DFT results

Calculations on the lithium niobium sulfide LiNbS₂ [#187] with vdW-DF-C09 yield an elastic constant C13 of 34.89 GPa, an elastic constant C33 of 172.3 GPa, an elastic constant C44 of 7.60 GPa and a Poisson's ratio (Hill average) of 0.339.

With BEEF-vdW, we obtain for Ba2 Br2 S1 [#166] an elastic constant C13 of 8.23 GPa, an elastic constant C33 of 15.94 GPa, an elastic constant C44 of 4.41 GPa and a Poisson's ratio (Hill average) of 0.292.

Calculations on the calcium aluminum tin oxide CaAl₂SnO₆ [#164] with rev-vdW-DF2 yield an elastic constant C13 of 153.2 GPa, an elastic constant C33 of 225.2 GPa, an elastic constant C44 of 97.19 GPa and a Poisson's ratio (Hill average) of 0.338.

Calculations on CaZnGe2O6 [R-3] with HSE06 yield an elastic constant C13 of 37.00 GPa, an elastic constant C33 of 183.4 GPa, an elastic constant C44 of 31.49 GPa, a Poisson's ratio (Hill average) of 0.283, a longitudinal speed of sound in a polycrystal of 6.643 km/s and a transverse speed of sound in a polycrystal of 3.653 km/s.

Calculations on intermetallic Ti₂FeCu [#123] with PBEsol yield an elastic constant C13 of 143.6 GPa, an elastic constant C33 of 206.9 GPa, an elastic constant C44 of 45.80 GPa, a Poisson's ratio (Hill average) of 0.368, a longitudinal speed of sound in a polycrystal of 5.950 km/s and a transverse speed of sound in a polycrystal of 2.721 km/s.

With r2SCAN, we obtain for intermetallic FeCo₂Ga₃ [#123] (remark: doubtful: it relaxed to a cell whose proportions differ from the given one's by over 8%) an elastic constant C13 of 106.2 GPa, an elastic constant C33 of 172.1 GPa, an elastic constant C44 of 105.3 GPa, a largest spin moment on one atom of 2.590 μB, a Poisson's ratio (Hill average) of 0.278 and a longitudinal speed of sound in a polycrystal of 4.925 km/s.

With r2SCAN, we obtain for the zirconium cadmium antimonide ZrCd₂Sb [#119] an elastic constant C13 of 56.28 GPa, an elastic constant C33 of 146.7 GPa, an elastic constant C44 of 35.63 GPa, a Poisson's ratio (Hill average) of 0.302, a longitudinal speed of sound in a polycrystal of 4.106 km/s and a transverse speed of sound in a polycrystal of 2.185 km/s.

Calculations on the lead bismuth sulfide PbBi₂S₄ [#166] with rev-vdW-DF2 yield an elastic constant C13 of 23.01 GPa, an elastic constant C33 of 41.44 GPa, an elastic constant C44 of 25.31 GPa and a Poisson's ratio (Hill average) of 0.241.

With PBEsol, we obtain for Co1 Ge1 O3 [#155] an elastic constant C13 of 143.5 GPa, an elastic constant C33 of 323.0 GPa, an elastic constant C44 of 91.47 GPa, a largest spin moment on one atom of 2.523 μB, a Poisson's ratio (Hill average) of 0.320 and a longitudinal speed of sound in a polycrystal of 7.304 km/s. Experimentally, Co1 Ge1 O3 (C2/c) has an ordered moment of 4.39 μB (single crystal, for Co, 3 K, single-crystal neutron diffraction).

With PBEsol, we obtain for intermetallic LiPtPd₂ [#123] an elastic constant C13 of 147.6 GPa, an elastic constant C33 of 232.6 GPa, an elastic constant C44 of 97.80 GPa, a Poisson's ratio (Hill average) of 0.326, a longitudinal speed of sound in a polycrystal of 4.522 km/s and a transverse speed of sound in a polycrystal of 2.298 km/s.

Calculations on intermetallic Co₄CuIn₃ [#123] with r2SCAN yield an elastic constant C13 of 100.3 GPa, an elastic constant C33 of 175.6 GPa, an elastic constant C44 of 76.91 GPa, a largest spin moment on one atom of 1.772 μB, a Poisson's ratio (Hill average) of 0.306 and a longitudinal speed of sound in a polycrystal of 4.630 km/s.

With PBEsol, we obtain for Cd2Zn2SSe3 [P3m1] an elastic constant C13 of 40.82 GPa, an elastic constant C33 of 110.2 GPa, an elastic constant C44 of 16.33 GPa, a Poisson's ratio (Hill average) of 0.348, a longitudinal speed of sound in a polycrystal of 4.035 km/s and a transverse speed of sound in a polycrystal of 1.947 km/s.